DFT results

NaSn4Te5 in Immm was studied in the Boltzmann equation for a metal (on r2SCAN's electron-phonon coupling, with PBEsol's spin-orbit correction), where its mean free path of electrons at 300 K in r2SCAN, with any correction for spin-orbit coupling equals 3.3 nm, its phonon-limited resistivity at 300 K in r2SCAN, with any correction for spin-orbit coupling equals 116.99 μΩ cm, its resistivity at 300 K of a square wire 8 nm wide in r2SCAN, with any correction for spin-orbit coupling equals 87.2 μΩ cm, its Drude lifetime of the electrons at 300 K equals 5.57 fs, its ratio of the highest to the lowest resistivity by direction in r2SCAN, with any correction for spin-orbit coupling equals 3.56 and its phonon-limited resistivity at 300 K along the best direction in r2SCAN, with any correction for spin-orbit coupling equals 67.47 μΩ cm.
monoclinic S1 Ta1 Te1 in P21/m, No. 11 was studied in the Boltzmann equation for a metal (on r2SCAN's electron-phonon coupling, with PBEsol's spin-orbit correction) (remark: relaxed again to a c axis 6% longer than its try's), where its mean free path of electrons at 300 K in r2SCAN, with any correction for spin-orbit coupling equals 2.5 nm and its phonon-limited resistivity at 300 K equals 172.96 μΩ cm.
Within the Boltzmann equation for a metal (on r2SCAN's electron-phonon coupling, with PBEsol's spin-orbit correction), tetragonal thorium germanide Th2Ge in I4/mcm, No. 140 is found to have a mean free path of electrons at 300 K in r2SCAN, with any correction for spin-orbit coupling of 7.0 nm, a phonon-limited resistivity at 300 K of 26.77 μΩ cm, a resistivity at 300 K of a square wire 8 nm wide in r2SCAN, with any correction for spin-orbit coupling of 32.5 μΩ cm, a Drude lifetime of the electrons at 300 K in r2SCAN, with any correction for spin-orbit coupling of 13.1 fs, a ratio of the highest to the lowest resistivity by direction in r2SCAN, with any correction for spin-orbit coupling of 1.48 and a phonon-limited resistivity at 300 K along the best direction in r2SCAN, with any correction for spin-orbit coupling of 21.00 μΩ cm.
kotulskite (PdTe) in P63/mmc was studied in the Boltzmann equation for a metal (on r2SCAN's electron-phonon coupling, with PBEsol's spin-orbit correction), where its mean free path of electrons at 300 K in r2SCAN, with any correction for spin-orbit coupling equals 4.0 nm, its phonon-limited resistivity at 300 K equals 34.49 μΩ cm, its resistivity at 300 K of a square wire 8 nm wide in r2SCAN, with any correction for spin-orbit coupling equals 39.0 μΩ cm, its Drude lifetime of the electrons at 300 K in r2SCAN, with any correction for spin-orbit coupling equals 5.0 fs, its ratio of the highest to the lowest resistivity by direction in r2SCAN, with any correction for spin-orbit coupling equals 1.45 and its phonon-limited resistivity at 300 K along the best direction in r2SCAN, with any correction for spin-orbit coupling equals 27.40 μΩ cm. Measurements on PdTe (P63/mmc) find a resistivity of 61.7 μΩ cm (NiAs-type hexagonal, single crystal, 300 K, four-probe resistivity).
Within phonons alone in r2SCAN, at 300 K, monoclinic indium sulfide In5S7 in C2/m, No. 12 is found to have a mean free path of electrons at 300 K in r2SCAN, with any correction for spin-orbit coupling of 6.9 nm and a phonon-limited resistivity at 300 K in r2SCAN, with any correction for spin-orbit coupling of 110.16 μΩ cm.
orthorhombic intermetallic Ca2PdZn2 in Immm, No. 71 was studied in phonons alone in r2SCAN, at 300 K, where its mean free path of electrons at 300 K in r2SCAN, with any correction for spin-orbit coupling equals 7.6 nm and its phonon-limited resistivity at 300 K equals 19.73 μΩ cm.
tetragonal Ge1 Hf1 Se1 in P4/nmm, No. 129 was studied in the Boltzmann equation for a metal (on r2SCAN's electron-phonon coupling, with PBEsol's spin-orbit correction), where its mean free path of electrons at 300 K in r2SCAN, with any correction for spin-orbit coupling equals 23.5 nm, its phonon-limited resistivity at 300 K in r2SCAN, with any correction for spin-orbit coupling equals 26.75 μΩ cm, its resistivity at 300 K of a square wire 8 nm wide in r2SCAN, with any correction for spin-orbit coupling equals 83.7 μΩ cm, its Drude lifetime of the electrons at 300 K in r2SCAN, with any correction for spin-orbit coupling equals 37.2 fs, its ratio of the highest to the lowest resistivity by direction in r2SCAN, with any correction for spin-orbit coupling equals 5.55 and its phonon-limited resistivity at 300 K along the best direction in r2SCAN, with any correction for spin-orbit coupling equals 19.44 μΩ cm.
hexagonal Sb1 Sc2 Te1 in P63/mmc, No. 194 was studied in the Boltzmann equation for a metal (on r2SCAN's electron-phonon coupling, with PBEsol's spin-orbit correction), where its mean free path of electrons at 300 K in r2SCAN, with any correction for spin-orbit coupling equals 6.1 nm, its phonon-limited resistivity at 300 K in r2SCAN, with any correction for spin-orbit coupling equals 34.37 μΩ cm, its resistivity at 300 K of a square wire 8 nm wide in r2SCAN, with any correction for spin-orbit coupling equals 41.6 μΩ cm, its Drude lifetime of the electrons at 300 K in r2SCAN, with any correction for spin-orbit coupling equals 14.1 fs, its ratio of the highest to the lowest resistivity by direction equals 2.73 and its phonon-limited resistivity at 300 K along the best direction equals 27.11 μΩ cm.